First-principles data

Within RPBE, the Zn_Ga defect in gallium nitride (GaN) (Zn doping level: 25%) (remark: doubtful) is found to have a net spin magnetisation per cell of 0.269 Bohr magnetons and a maximum atom-resolved spin moment of 0.203 Bohr magnetons.

The (110) surface of copper(II) selenide (CuSe) (F-43m) (film thickness 3.8 Å) was studied in PBE+D3, where its work function equals 5.61 eV.

Within PBE0@PBE, the (110) surface of silica (SiO2) (I-4) (film thickness 6.3 Å) is found to have a computed band gap of 6.04 eV. In the lab, bulk SiO2 (quartz, P3121) shows a band gap of 9.0 eV (approximate).

Within HSE06@PBE, a pyrite-type HAlO2(001) slab (film thickness 7.1 Å) is found to have a computed band gap of 5.78 eV.

The (100) surface of PtPdSi2 (Pmn21) (7.2 Å film) was studied in r²SCAN, where its D(E) averaged from about 0.2 eV below to about 0.2 eV above EF equals 0.380 states/eV per atom.

Within r²SCAN, the P_N defect in MoTaN (P4/nmm) (1 in every 8 substituted) is found to have a ΔE_sub of 3.60 eV.

a rock-salt cesium bromide(001) slab (film thickness 3.6 Å) was studied in PBEsol, where its electron affinity equals 1.33 eV.

Within revPBE+D3(BJ), silver antimony telluride (AgSbTe2) (R-3m) is found to have a D(E) averaged from about 0.2 eV below to about 0.2 eV above EF of 0.253 states/eV per atom and an avg. Fermi velocity vF of 7.100 10⁵ m/s.

Within PBE, a LuScSbBi(11-20) slab (R3m) (film thickness 6.4 Å) is found to have a ⟨dNN⟩ of 2.943 angstrom, a separation of the film's two opposite outermost atomic planes of 4.769 angstrom and a shortest interatomic distance d_min of 2.851 angstrom.

Within LDA, a CoRuTaTi(110) slab (P4mm) (film thickness 8.6 Å) is found to have a D(E) averaged from about 0.2 eV below to about 0.2 eV above EF of 0.945 states/eV per atom, an electron spin polarization in an energy window around EF of 10.19 % and a maximum atom-resolved spin moment of 0.592 Bohr magnetons.

The Bi_Ti defect in CaCl2-type titanium dioxide (-1.2% (100) epitaxial strain, dopant fraction 1/8) was studied in PBEsol, where its a-axis lattice constant equals 4.539 angstrom, its lattice parameter b equals 4.829 angstrom, its lattice constant c equals 2.907 angstrom, its mean dopant-site bond length (CN = 6) equals 2.152 angstrom and its volume change per atom equals 3.528 %.

Within PW91, the neutral H_i defect in germanium (Ge) (pure-element reservoirs, 54-atom supercell) (remark: doubtful: it includes the strain energy of another functional's geometry) is found to have a formation enthalpy of 1.53 eV.

A two-dimensional crystal of MoSSe (Cm) (2 ML) was studied in LDA, where its electron effective mass m* equals 0.56 m_e.

tetragonal PbTiO3 (P4mm) was studied in PBE, where its εs equals 33.2. Experimentally, it has a static permittivity of 200 (tetragonal perovskite, 298 K).

The (110) surface of chalcopyrite CuGaSe2 (I-42d) (5.9 Å film) was studied in PBEsol, where its electron affinity equals 4.76 eV. When CuGaSe2 (I-42d) is measured, the electron affinity is 4 eV.

The neutral V_As defect in Al2In2P3As (P1) (biaxial ε∥ = +0.5%, (001) plane in the ordered lattice's basis, cell size 32 atoms) was studied in PBEsol+D3(BJ) (remark: doubtful), where its computed ε(lowest unoccupied) − ε(highest occupied) equals 0.057 eV.

Within HSE06@PBE, the (110) surface of 3C-SiC (F-43m) (7.7 Å film, hydrogen-capped) is found to have an electron affinity of 2.71 eV.

Within PBEsol, a neutral P vacancy (next to 3 Al and 1 Ga) in Al7GaP4As4 (Pmm2) (32-atom cell) (remark: doubtful) is found to have a computed widest DOS gap near the Fermi level EF of 0.824 eV.

a MoW2N3(10-10) slab (P-62m) (film thickness 17.2 Å) was studied in PET-MAD-S 1.6 (machine-learned potential), where its surface energy γ equals 2.19 J m⁻².

AlGaCu2O4 (Pnnm) was studied in MACE-MPA-0+D3(BJ) (machine-learned potential), where its bulk modulus B0 equals 160 GPa.

The Pb_Sc defect (site 1 of 2) in AlSc2Y2N5 (Cm) (Pb doping level: 25%) was studied in LDA (remark: doubtful: the moment doesn't fit the electron count, so bands are partly filled on this k-mesh), where its net spin magnetisation per cell equals 0.594 Bohr magnetons and its maximum atom-resolved spin moment equals 0.070 Bohr magnetons.

Within r²SCAN+D3(BJ), a SnAgAu2(001) slab (Cmcm) (film thickness 4.9 Å) (remark: doubtful) is found to have a D(E) averaged from about 0.2 eV below to about 0.2 eV above EF of 0.362 states/eV per atom.

Within PBEsol, the Cd_Al defect in Al2RhLi (Fm-3m) (1 in every 16 substituted) is found to have a D(E) averaged from about 0.4 eV below to about 0.4 eV above EF of 0.376 states/eV per atom.

WSTe (R3m) was studied in HSEsol, where its computed band gap equals 0.91 eV.

The (11-20) surface of LuAuGe (P63mc) (4.3 Å film) was studied in r²SCAN, where its work function equals 4.21 eV.

The neutral Pb_i defect in SnPb2Se3 (P-3m1) (24-atom host supercell) was studied in mBJ, where its computed widest DOS gap near the Fermi level EF equals 0.220 eV and its computed ε(lowest unoccupied) − ε(highest occupied) equals 0.000 eV. Experiment gives SnPb2Se3 (alloy, Fm-3m) a band gap of 0.1 eV (film, doped, 2 K, infrared Landau-level magneto-spectroscopy).

a rock-salt zirconium nitride(001) slab (film thickness 6.8 Å) was studied in PBEsol, where its work function equals 2.24 eV. Experimentally, ZrN (Fm-3m) has a work function of 3.9 eV.

GaBSb2 (R3m) was studied in PBEsol, where its D(E) averaged from about 0.4 eV below to about 0.4 eV above EF equals 0.087 states/eV per atom.

The neutral V_Ir defect in Ir2WNbO8 (Cmmm) (pure-element reservoirs, 24-atom supercell) was studied in optB88-vdW (remark: doubtful: it includes the strain energy of another functional's geometry), where its formation enthalpy equals -0.22 eV.

Within PBE, the (010) surface of příbramite (copper antimony diselenide) (film thickness 6.1 Å) is found to have a computed minimum direct band gap of 0.883 eV.

Within r²SCAN, a neutral Zn vacancy in MgZnO2 (R-3m) (52-atom cell) (remark: doubtful) is found to have a net spin magnetisation per cell of 1.993 Bohr magnetons.

ScYGeSiO7 (P1) was studied in MACE-MPA-0+D3(BJ) (machine-learned potential), where its cell volume per atom equals 12.8 Å³ per atom.